## NaLaTe2 (I41/amd)
r²SCAN+rVV10 results
atomic volume: 34.2 Å^3/atom

## Ni<sub>5</sub>S<sub>8</sub> (F-43m)
PBE results
atomic volume: 16.3 Å^3/atom

## TiGeO4 (Pnc2)
r2SCAN results
atomic volume: 9.7 Å^3/atom

## AlBeB (F-43m)
r²SCAN+rVV10 results
atomic volume: 10.1 Å^3/atom

## orthorhombic CaGeO<sub>3</sub> perovskite
r2SCAN results
atomic volume: 10.4 Å^3/atom
observed: volume 10.32 Å³/atom (diffraction)

## Al<sub>2</sub>U (P6<sub>3</sub>/mmc)
r2SCAN results
atomic volume: 19.5 Å^3/atom

## CuAcSi (I4<sub>1</sub>md)
r2SCAN results
atomic volume: 23.2 Å^3/atom

## Li2PdSb (F-43m)
r²SCAN+rVV10 results
atomic volume: 15.8 Å^3/atom

## AuRb (Fm-3m)
r2SCAN results
atomic volume: 42.1 Å^3/atom
observed: AuRb (Pm-3m): volume 34.64 Å³/atom (diffraction)

## Al<sub>8</sub>Ba<sub>3</sub> (I4/mmm)
PBE results
atomic volume: 26.7 Å^3/atom

## In<sub>5</sub>Hg<sub>5</sub>As<sub>6</sub>Se<sub>4</sub> (C2)
PBE results
atomic volume: 30.1 Å^3/atom

## K2BeO2 (P21/c)
r²SCAN+rVV10 results
atomic volume: 15.5 Å^3/atom

## InPtTh (P-62m)
r2SCAN results
atomic volume: 23.3 Å^3/atom

## SnLiS<sub>2</sub> (P-3m1)
r²SCAN+rVV10 results
atomic volume: 19.4 Å^3/atom

## InGe2SbO8 (C2/c)
r2SCAN results
atomic volume: 10.5 Å^3/atom

## ZnBa<sub>2</sub>AsN (P4/mmm)
r²SCAN+rVV10 results
atomic volume: 25.0 Å^3/atom

## PbLu3V4O16 (I-4)
r2SCAN results
atomic volume: 13.1 Å^3/atom

## PtSr<sub>2</sub>I<sub>2</sub> (P-3m1)
rev-vdW-DF2 results
atomic volume: 37.4 Å^3/atom

## Cs2TiI6 (Fm-3m)
r²SCAN+rVV10 results
atomic volume: 41.4 Å^3/atom

## Ni<sub>2</sub>Y<sub>5</sub>Si<sub>7</sub> (Amm2)
r2SCAN results
atomic volume: 19.5 Å^3/atom

## PtLa (Pm-3m)
r²SCAN+rVV10 results
atomic volume: 24.0 Å^3/atom

## CoBaN (P4/mmm)
r²SCAN+rVV10 results
atomic volume: 19.5 Å^3/atom

## Al<sub>4</sub>BaNaO<sub>6</sub>N (F-43m)
r2SCAN results
atomic volume: 12.3 Å^3/atom

## perovskite MgKF<sub>3</sub> (Pm-3m)
LDA results
atomic volume: 11.9 Å^3/atom
observed: volume 12.67 Å³/atom (diffraction)

## Tc<sub>4</sub>AcSi<sub>2</sub> (Cmmm)
PBE results
atomic volume: 17.9 Å^3/atom

## NaSiCN<sub>3</sub> (Pca2<sub>1</sub>)
r2SCAN results
atomic volume: 12.7 Å^3/atom

## ReSiN<sub>3</sub> (P-3m1)
r²SCAN+rVV10 results
atomic volume: 10.3 Å^3/atom

## AgIr<sub>3</sub>Ba<sub>2</sub> (R-3m)
r2SCAN results
atomic volume: 21.3 Å^3/atom

## Ca6GaAsO2 (Fm-3m)
r2SCAN results
atomic volume: 21.0 Å^3/atom

## beta-ZrNCl
r²SCAN+rVV10 results
atomic volume: 17.3 Å^3/atom
observed: volume 17.29 Å³/atom (diffraction)

## rhombohedral Re₅₃Sn (R32)
PBEsol results
atomic volume: 14.6 Å^3/atom

## BaMg2 (P63/mmc)
r2SCAN results
atomic volume: 33.9 Å^3/atom
observed: volume 34.04 Å³/atom (293 K, diffraction)